First-principles data

Compound & Space group & observed & Functional & Remark & Result \\
\hline
ZrSeS & P3m1 & - & optB86b-vdW & - & enthalpy of formation -1.50 eV/atom \\
crednerite MnCuO2 & - & bulk modulus = 116 GPa (monoclinic distorted delafossite, powder, synchrotron XRD in diamond anvil cell) & r²SCAN+rVV10, Reuss's bound, as under hydrostatic pressure & - & bulk modulus 119 GPa \\
layered CoLiO2 & - & highest zone-centre phonon = 595 cm⁻¹ (rhombohedral layered, Raman spectroscopy) & optB88-vdW & without LO-TO splitting & top zone-centre optical mode 577 cm-1 \\
m-NbLaO4 & - & - & r²SCAN+D3 & - & enthalpy of formation -3.44 eV/atom \\